We ran r²SCAN+U on Ba₂CuFe₂F₁₄ (C2/c, No. 15) and found that its volume is 14.3 Å³/atom. When BaZn₆Ge₂ (P4/mmm, No. 123) is calculated with r2SCAN, the volume is 18.6 Å³/atom. When Ta₇Mo₅ (Cmmm, No. 65) is calculated with r2SCAN, the volume is 16.9 Å³/atom. When Mg3In4Ga (C2/m) is calculated with r2SCAN, the volume is 23.5 Å³/atom. We ran r²SCAN+rVV10 on Ba₆S₅Cl (C2/m, No. 12) and found that its volume is 32.3 Å³/atom. When Na₃Pm₂BiTe₆ (C2/m, No. 12) is calculated with r²SCAN+rVV10, the volume is 32.4 Å³/atom. We ran r2SCAN on Rh3Ge2 (P-3m1) and found that its volume is 15.0 Å³/atom. We ran r²SCAN+rVV10 on Ba3CaP2Br2 (Cm) and found that its volume is 34.3 Å³/atom. We ran r2SCAN on Hf₆NS (R3̄, No. 148) and found that its volume is 19.0 Å³/atom. When C₁₄H₆Br₂S₄ (P2₁/c, No. 14) is calculated with r²SCAN+rVV10, the volume is 13.4 Å³/atom. When W₂Cr₃Mn (R3̄m, No. 166) is calculated with r2SCAN, the volume is 13.0 Å³/atom. We ran r2SCAN on YSiB (P6̄m2, No. 187) and found that its volume is 15.1 Å³/atom. When La3Fe2Si4 (C2/m) is calculated with r2SCAN, the volume is 21.2 Å³/atom. We ran r²SCAN+U on Cu₃PtO₆ (P1, No. 1) and found that its volume is 10.2 Å³/atom. We ran r²SCAN+U on MnAu₂F₈ (P2₁/c, No. 14) and found that its volume is 14.7 Å³/atom. We ran r2SCAN on Y₂NiSb (Pnma, No. 62) and found that its volume is 24.2 Å³/atom. When Na₃FeSe₃ (P2₁/c, No. 14) is calculated with r2SCAN, the volume is 24.7 Å³/atom. When it is measured, the volume is 24.98 Å³/atom (diffraction). We ran r2SCAN on Pd₅Pt₂Zn (Pbam, No. 55) and found that its volume is 14.8 Å³/atom. We ran r2SCAN on Gd₆Al₂SiS₁₄ (P3, No. 143) and found that its volume is 21.4 Å³/atom. When Ca₈Sb₄H₂O (I4/mmm, No. 139) is calculated with r2SCAN, the volume is 24.2 Å³/atom. When K₃Np₃HfS₈ (R3̄m, No. 166) is calculated with r²SCAN+rVV10, the volume is 27.6 Å³/atom. When ScAg₃Au (Cm, No. 8) is calculated with r2SCAN, the volume is 17.7 Å³/atom. We ran r2SCAN on MoMn₂PtN (P4/mmm, No. 123) and found that its volume is 12.9 Å³/atom. We ran r²SCAN+U on Sr₂UMoO₆ (P2₁/c, No. 14) and found that its volume is 14.4 Å³/atom.